First-principles data

With LDA, we obtain for NiCu2Zn in P4/mmm a cell volume per atom of 11.0 Å³/atom. When NiCu2Zn (P4/mmm) is measured, the volume is 12.01 Å³/atom (diffraction).
Calculations on 4H-germanium (-4.5% isotropic strain within the (0001) plane) with PET-OMAD-S (machine-learned potential) yield a cell volume per atom of 21.3 Å³/atom. In experiments on unstrained Ge (Fd-3m), the volume is 22.64 Å³/atom (298 K, diffraction).
Calculations on monoclinic TaW5Mo2 in Pm with EAM (force field) yield a cell volume per atom of 16.1 Å³/atom.
With LAK, we obtain for Ba2ScTaO6 in P4/mmm a cell volume per atom of 14.4 Å³/atom.
Calculations on SnGe7Si4 in P3m1 (+3% biaxial strain in the (0001) plane) with PET-MAD-S 1.6 (machine-learned potential) yield a cell volume per atom of 24.0 Å³/atom.
Calculations on hexagonal Pt4MgPb in P-6m2 (at p = 10 GPa) with CHGNet 0.3.0 (machine-learned potential) yield a cell volume per atom of 16.3 Å³/atom.
Calculations on V2GeO4F2 in Pnma (+1% biaxial strain in the (100) plane) with r2SCAN yield a cell volume per atom of 11.4 Å³/atom. In the lab, unstrained V2GeO4F2 (Pnma) shows a volume of 11.33 Å³/atom (diffraction).
Calculations on orthorhombic Sn2CGe in Pmm2 (at p = 1.5 GPa) with PBEsol yield a cell volume per atom of 20.7 Å³/atom.
Calculations on B1 silicon carbide (+1% isotropic strain within the (001) plane) with PET-MAD-S 1.6 (machine-learned potential) yield a cell volume per atom of 8.3 Å³/atom. As measured, unstrained SiC (24-layer polytype, R3m) has a volume of 10.37 Å³/atom (diffraction).
Calculations on hexagonal HfGa in P-6m2 with PBEsol yield a cell volume per atom of 19.0 Å³/atom. In the lab, HfGa (Pbcm) shows a volume of 18.35 Å³/atom (diffraction).
Calculations on hexagonal WVAs2Cl2 in P-6m2 (at p = 4 GPa) with PBE+D3(BJ) yield a cell volume per atom of 16.4 Å³/atom.
With PBE, we obtain for orthorhombic Ti2NbVSi8 in C222 a cell volume per atom of 14.0 Å³/atom.
With PBEsol, we obtain for w-boron nitride in P6_3mc a cell volume per atom of 5.9 Å³/atom. When BN (F-43m) is measured, the volume is 5.91 Å³/atom (diffraction).
Calculations on tetragonal Pb2CoMgO4 in P4/mmm with MACE-MPA-0 (machine-learned potential) (remark: doubtful: it relaxed to a cell whose proportions differ from the given one's by over 8%) yield a cell volume per atom of 16.1 Å³/atom.
Calculations on rhombohedral silver aluminum telluride in R-3m with PBE yield a cell volume per atom of 25.0 Å³/atom. Experiment gives AgAlTe2 (I-42d) a volume of 29.31 Å³/atom (diffraction).
Calculations on rhombohedral NaAgClBr in R3m (+1.5% isotropic strain within the (0001) plane) with PBEsol yield a cell volume per atom of 22.9 Å³/atom.
Calculations on NiCu in P-6m2 with MEAM (force field) yield a cell volume per atom of 11.4 Å³/atom.
Calculations on tetragonal ordered PbZr0.5Hf0.5O3 in P4/mmm (at p = 3 GPa) with PET-OMAD-S (machine-learned potential) yield a cell volume per atom of 13.8 Å³/atom.
Calculations on cubic Ca3In in Fm-3m with PET-MAD-S 1.6 (machine-learned potential) yield a cell volume per atom of 32.2 Å³/atom.
Calculations on Zn4S3Se in Pm with Stillinger-Weber (force field) yield a cell volume per atom of 20.7 Å³/atom.
With PET-OMat-S (machine-learned potential), we obtain for orthorhombic AuTe2Cl in Cmcm (at p = 1 GPa) a cell volume per atom of 27.4 Å³/atom. In the lab, AuTe2Cl (Cmcm) at ambient pressure shows a volume of 26.16 Å³/atom (diffraction).
Calculations on monoclinic zirconium tetraiodide in P2/c (uniaxially strained by +1.2% along [100]) with PET-OMAD-S+D3(BJ) (machine-learned potential) yield a cell volume per atom of 35.6 Å³/atom.
With PET-OMat-S (machine-learned potential), we obtain for Fe2Mn in I4/mmm a cell volume per atom of 11.1 Å³/atom.
Calculations on trigonal ordered Ga0.5Al0.5P in P3m1 with PBE+D3(BJ) yield a cell volume per atom of 20.5 Å³/atom.
With LDA, we obtain for HfO2 in P42/nmc a cell volume per atom of 10.6 Å³/atom. Experimentally, HfO2 (P21/c) has a volume of 11.53 Å³/atom (diffraction).
Calculations on tetragonal ZrWO5 in I4mm (at p = 5 GPa) with MACE-MPA-0 (machine-learned potential) yield a cell volume per atom of 19.0 Å³/atom.
Calculations on monoclinic Bi2AuCuS4 in Pm (+0.75% isotropic strain within the (001) plane) with MACE-MPA-0 (machine-learned potential) yield a cell volume per atom of 23.6 Å³/atom.
Calculations on orthorhombic TbMn2OsB4 in Cmcm with PBE yield a cell volume per atom of 10.4 Å³/atom.
Calculations on orthorhombic Hf3WO8 in Pmmm (+3% isotropic strain within the (001) plane) with PBEsol yield a cell volume per atom of 10.7 Å³/atom.
Calculations on cubic Sr2ZnMoO6 (at p = 4.5 GPa) with PBE yield a cell volume per atom of 12.5 Å³/atom. Measurements on Sr2ZnMoO6 (I4/m) at ambient pressure find a volume of 12.46 Å³/atom (diffraction).
Calculations on trigonal Ag5InPO6 in P312 with LDA yield a cell volume per atom of 12.2 Å³/atom.
With PET-MAD-S 1.6 (machine-learned potential), we obtain for trigonal Mo2Co2NiSi4 in P3m1 a cell volume per atom of 13.6 Å³/atom.